First-principles data

| Crystal | Space group | Case | Theory | Remark | Result | lab value |
|---|---|---|---|---|---|---|
| (100) ZrCo₄Ge₆ surface | I-42m | 9.2 Å thick film | r²SCAN | - | computed band gap 0.00 eV | - |
| NaAgTl₂F₆ | R3 | Br_{F} (2-fold site), 1/18 substitution | optB88-vdW | doubtful: it includes the strain energy of another functional's geometry | substitution energy E_sub 1.64 eV | - |
| Sc₂InGaN₄ | Pmmm | O_{N} (next to 2 In and 4 Sc), 1/16 substitution | r²SCAN | - | lattice parameter a 3.143 Å; cell length b 4.555 Å; unit-cell edge length c 6.318 Å; mean dopant-site bond length (CN = 6) 2.308 Å; relative variation of the volume per atom 0.454 % | - |
| (110) SrMgGe₃ surface | Cmcm | 8.5 Å thick film | r²SCAN | - | DOS near EF (about ±0.2 eV) 0.274 states/eV per atom | - |
| (100) TiTaCu surface | P4/nmm | 8.0 Å thick film | HSEsol | - | computed band gap 0.00 eV | - |
| WTiIr2O8 | Cmm2 | neutral O vacancy (site 2 of 4), 24-atom cell, from the pure elements | r²SCAN | - | formation energy E_f 3.80 eV | - |
| (100) stannite CuZn₂InS₄ surface | I-42m | 10.8 Å thick film | r2SCAN+D3(BJ)-ATM+SOC | doubtful: it includes the strain energy of another functional's geometry | surface energy σ 1.19 J/m2 | - |
| MgZr₂Pt | P4mm | neutral V_{Zr} (13-fold site), 32-atom simulation cell | HSE06 | - | DOS near EF (about ±0.4 eV) 0.496 states/eV per atom | - |
| Y₂Ni₄Ga₃Si | P-4m2 | neutral V_{Y}, 30-atom simulation cell | v2-sregTM | - | DOS near EF (about ±0.4 eV) 0.631 states/eV per atom | - |
| Ir₇Ga | Fm-3m | Hg_{Ga}, 1/4 substitution | optB88-vdW | doubtful | DOS near EF (about ±0.4 eV) 0.826 states/eV per atom | - |
| Rh₂CoSb | I4/mmm | Cu_{Co}, 1/8 substitution | r²SCAN | - | lattice parameter a 4.043 Å; unit-cell edge length c 7.142 Å; mean dopant-site bond length (CN = 12) 2.762 Å; relative variation of the volume per atom 0.168 % | - |
| KCd₄P₃ | R-3m | Zn_{Cd} (3-fold site), 1/16 substitution | r²SCAN | - | substitution energy E_sub -0.19 eV | - |
| W₃VS₇Se | Pm | - | PBEsol+DMFT | - | largest persistent d-electron local moment in the paramagnet 0.285 μ_B; largest equal-time local magnetic moment of any d shell 1.801 μ_B | - |
| (001) Ba₂NbO₄ surface | I4/mmm | 13.2 Å thick film | r²SCAN | - | DOS near EF (about ±0.2 eV) 0.419 states/eV per atom | - |
| Co₂B | I4/mcm | - | r²SCAN | - | atomic volume 8.6 Å³ per atom | volume = 8.85 Å³/atom (diffraction) |
| Sr₂Pd₂Zn₃ | C2/m | - | PBEsol | - | DOS near EF (about ±0.2 eV) 0.430 states/eV per atom; G_Hill 25.88 GPa; E_VRH 67.77 GPa; Poisson's ratio νH in the Hill approximation 0.309; polycrystalline longitudinal elastic wave velocity vl 3.783 km/s; isotropic aggregate VS 1.988 km/s | - |
| (110) Au₂AgAl surface | P4/mmm | 4.4 Å thick film | HSE06 | doubtful: it includes the strain energy of another functional's geometry | surface energy σ 0.93 J/m2 | - |
| SiO₂ | - | (10-11)-cut slab, roughly 14 angstroms thick | HSE06 | - | computed minimum direct band gap 3.930 eV | - |
| (101) SrYSe₂F surface | P4/nmm | 7.8 Å thick film | r2SCAN+D3(BJ)-ATM | - | surface energy σ 0.76 J/m2 | - |
| Er₃GaO | Pm-3m | - | r2SCAN-L | - | spin polarization ratio near the Fermi energy -76.37 %; maximum atom-resolved spin moment 2.495 μ_B | - |
| Ba3NiO4 | R-3c | - | PBEsol+DMFT | - | largest persistent d-electron local moment in the paramagnet 1.880 μ_B; largest equal-time local magnetic moment of any d shell 1.925 μ_B | - |
| Cr4Fe | C2/m | - | LDA | - | magnetic moment per atom 0.31 μB per atom | - |
| Cu₃PSe₄ | Pmn2₁ | - | HSE06 | - | computed largest spacing between adjacent energy levels near the Fermi level 1.085 eV; computed energy gap between occupied and unoccupied states 1.085 eV | optical gap = 1.4 eV (at room temperature, by diffuse reflectance, on a powder) |
| SrV2O6 | C2/m | - | r2SCAN+D3(BJ) | - | computed band gap 2.77 eV | - |